Calculations on InGa3TeSe3 [P3m1] (at 3 GPa) with PBE+D3(BJ) (remark: without LO-TO splitting) yield a top optical phonon of 305 cm⁻¹.

Calculations on AuAlSe₂ [#156] with MACE-MPA-0 (machine-learned potential) (remark: without LO-TO splitting) yield a top optical phonon of 375 cm⁻¹.

With SevenNet-0 (machine-learned potential), we obtain for CdHf₅ [#189] (remark: without LO-TO splitting) a top optical phonon of 102 cm⁻¹.

With DFT (LDA), we obtain for titanium mononitride [#225] (fixed ZrN cell) (remark: without LO-TO splitting) a top optical phonon of 276 cm⁻¹.

With PET-OMAD-S (machine-learned potential), we obtain for hcp ruthenium metal (-1.5% (10-10) biaxial strain) (remark: without LO-TO splitting) a top optical phonon of 280 cm⁻¹.

Calculations on TiAsCl [#156] (+3% (0001) biaxial strain) with DFT (LDA) (remark: without LO-TO splitting) yield a top optical phonon of 317 cm⁻¹.

With DFT (PBEsol), we obtain for hexagonal lanthanum(III) bromide (+1.2% (0001) biaxial strain) (remark: without LO-TO splitting) a top optical phonon of 154 cm⁻¹.

Calculations on carbon [#227] (+2% (001) biaxial strain) with CHGNet 0.3.0 (machine-learned potential) (remark: without LO-TO splitting) yield a top optical phonon of 1054 cm⁻¹. When unstrained C (diamond, Fd-3m) is measured, the highest zone-centre phonon is 1332.3 cm⁻¹ (Raman).

With PET-MAD-S 1.6 (machine-learned potential), we obtain for AuScAg₂ [#225] (remark: without LO-TO splitting) a top optical phonon of 192 cm⁻¹.

Calculations on fluorite-type purple gold with DFT (r2SCAN) (remark: without LO-TO splitting) yield a top optical phonon of 264 cm⁻¹.

With MACE-MPA-0 (machine-learned potential), we obtain for GaNbC₂ [#160] (remark: without LO-TO splitting) a top optical phonon of 494 cm⁻¹.

Calculations on CTiO4 [F-43m] with DFT (PBE) (remark: without LO-TO splitting) yield a top optical phonon of 1130 cm⁻¹.

With PET-OMat-S (machine-learned potential), we obtain for SnSi5 [P3m1] (remark: without LO-TO splitting) a top optical phonon of 477 cm⁻¹.

With PET-OMat-S+D3(BJ) (machine-learned potential), we obtain for rubidium hydroxide [#63] (under biaxial strain of +2% in the (001) plane, other dimensions fixed) (remark: without LO-TO splitting) a top optical phonon of 3716 cm⁻¹.

With PBE+D3, we obtain for t-tellurium (remark: without LO-TO splitting) a top optical phonon of 128 cm⁻¹. When Te (P3121) is measured, the highest zone-centre phonon is 141.2 cm⁻¹ (powder, Raman).

Calculations on InGa2As3 [Imm2] with DFT (PBE) (remark: without LO-TO splitting) yield a top optical phonon of 245 cm⁻¹.